Computed values

- GdAlWO6 (Pna21): DFT-r2SCAN mean atomic volume 11 Å^3/atom
- RhTa13O34 (P-1): DFT-HSE06 theoretical energy gap 3.1 eV
- a-type KCuF3 (I4/mcm): DFT-HSE06 highest magnetic moment on any atom 0.81 Bohr magnetons, saturation magnetisation μ_0M_s 0.00 T, energy by which FM order is favored over the best competing order -28 meV per magnetic atom [observed: ordered moment = 0.49 μB (for Cu, neutron diffraction)]
- Be5O4F2 (Amm2): DFT-r2SCAN shear modulus μ 89 GPa, Young's modulus of elasticity 226 GPa
- Rb2MgHgCdTe4 (I222): r²SCAN+rVV10 mass per unit volume 5.25 g/cc, E_compound − E_competing phases 11 meV atom⁻¹, atomisation energy per atom 2.59 eV/atom
- NiV2O6 (C2/m), (20-3) surface: r²SCAN+U surface energy σ 0.7 J/m2
- KFe(SeO3)2 (P-3m1): r²SCAN+U shear modulus μ 23 GPa, Young's modulus of elasticity 59 GPa
- rutile HfO2 (P42/mnm): HSEsol theoretical smallest direct band-gap energy E_g,dir 5.61 eV, theoretical band gap including spin-orbit coupling 5.61 eV, mass per unit volume 9.44 g/cc, E_compound − E_competing phases 56 meV atom⁻¹ [observed: HfO2 (amorphous): band gap = 5.7 eV (electron energy loss spectroscopy); HfO2 (phase not stated): smallest direct gap = 5.9 eV, density = 10 g/cm³]